First-principles data

compound	space group	system	measured	functional	remark	ionization potential [eV]
ordered Hf0.5Zr0.5S3	-	two-dimensional (2D) nanosheet	-	vdW-DF2	-	6.23
InAlGa2S6	Cm	(010) surface, 5.5 Å film	-	HSE06@PBE	-	6.71
orthorhombic GeS	Pnma	two-dimensional (2D) nanosheet, 3-layer stack	GeS (orthorhombic (GeS-type, Pnma)): ionisation energy 5.7 eV (photoemission)	LDA	-	5.12
ordered Rb0.5Na0.5F (110) surface	P4/mmm	thickness t = 10.6 Å	-	GGA-PBEsol	-	5.60
WMoTe4	Cm	sheet, 2 layers	-	BLYP	doubtful	4.51
AlAs (110) surface	-	thickness t = 8.1 Å	AlAs (F-43m): ionisation energy 6 eV	rSCAN	-	5.71
PbSnSeTe (11-20) surface	R3m	thickness t = 6.6 Å	-	GGA-PBEsol	-	4.43
Ga2SeS	P63mc	sheet, 3 layers	-	GGA-PBE	doubtful	5.88
Cd3SeS2 (100) surface	Imm2	thickness t = 6.3 Å	-	HSE06@PBE	-	6.41
KNaTe (001) surface	Pnma	thickness t = 13.9 Å	-	GGA-PBEsol	-	3.56
ordered In0.6Al0.4P (100) surface	I-4m2	thickness t = 8.1 Å	-	GGA-PBEsol	-	5.32
Al2CO (100) surface	Ima2	thickness t = 7.9 Å	-	HSE	-	5.38